With DFT-PBEsol, we obtain for a (100)-oriented film of NbSiAs (thickness t ≈ 10 Å) a cell parameter a of 3.475 angstrom, a length of lattice vector b of 7.875 angstrom, an average nearest-neighbor distance ⟨dNN⟩ of 2.564 angstrom and a thickness excluding van der Waals radii of 8.691 angstrom.
Calculations on V_{Si}[0] (next to 4 Ni, 2 Pt and 4 Si) in tetragonal PtNiSi2 (P4mm) (32-atom cell, chemical potentials of the pure elements) with DFT-PBEsol yield a defect formation energy of 1.0 eV.
With optB88-vdW, we obtain for cubic AlAg3 (Pm-3m) a D(E) averaged from about 0.4 eV below to about 0.4 eV above EF of 0.303 states/eV per atom, a Hill shear modulus of 25.18 GPa, a modulus of elasticity (Hill average) of 69.14 GPa, a Voigt-Reuss-Hill Poisson ratio ν_VRH of 0.373, a longitudinal wave velocity of the polycrystalline aggregate of 3.855 km s⁻¹ and a polycrystalline transverse sound velocity of 1.736 km s⁻¹.
With DFT (LDA), we obtain for D0a NbNi3 a volume per atom of 12 Å^3/atom. In experiments on NbNi3 (Pmmn), the volume is 12.44 Å³/atom (diffraction).
Calculations on the (010) surface of Ge2STe (Cm) (6.0 Å film) with HSE06@PBE yield an E_vac − E_VBM of 5.3 eV.
With DFT-PBE, we obtain for monoclinic MgHfTiO5(0 0 1) surface (C2/m) (film 10.1 angstroms in thickness) an E_vac − E_VBM of 5.7 eV.
With DFT-PBE, we obtain for Cr_{Fe} (next to 4 Fe and 8 Ni) in tetragonal MnFe3Ni4 (I4/mmm) (8.33% Cr-doped) (remark: doubtful) a D(E) averaged from about 0.4 eV below to about 0.4 eV above EF of 0.960 states/eV per atom, a near-EF spin polarization of -20.76 %, a total magnetic moment per cell of 45.53 Bohr magnetons and a largest single-site spin moment (m_max) of 2.873 Bohr magnetons.
With DFT-r2SCAN, we obtain for triclinic ordered Sn0.5Si0.5S0.25Se1.75 (P1) an electron band mass of 0.86 m_0.
Calculations on Li3Al2GaS6 (C2) with PBE+D3(BJ) yield an electron band mass of 0.26 m_0.
Calculations on a neutral Te-on-W antisite in WMoSe2Te2 (P-6m2) (24-atom cell, from the pure elements) with PET-MAD-S 1.6 (machine-learned potential) (remark: doubtful: it includes the strain energy of another functional's geometry) yield a defect formation energy of 4.5 eV.
With PET-OMat-S (machine-learned potential), we obtain for Pb2TeS (P4/mmm) a Debye temperature from elastic constants of 182.1 K.
With DFT-PBE, we obtain for the (010) surface of Nb3CN2 (Immm) (6.6 Å film) an E_surf of 1.4 J m⁻².
Calculations on tetragonal FePtGa2 (P4/mmm) with SevenNet-0 (machine-learned potential) yield a volume per atom of 14 Å^3/atom.
Calculations on orthorhombic sodium metatantalate(0 0 1) surface (Pnma) (film 10.9 angstroms in thickness) with DFT-r2SCAN yield an E_vac − E_VBM of 6.6 eV.
Calculations on InGaAlN3 (P3m1) with vdW-DF2 (remark: doubtful: it includes the strain energy of another functional's geometry) yield a heat of formation of -0.6 eV atom⁻¹.
Calculations on monoclinic ordered PbSnSTe0.5Se0.5 (Pm) with DFT-PBE yield a volume per atom of 29 Å^3/atom.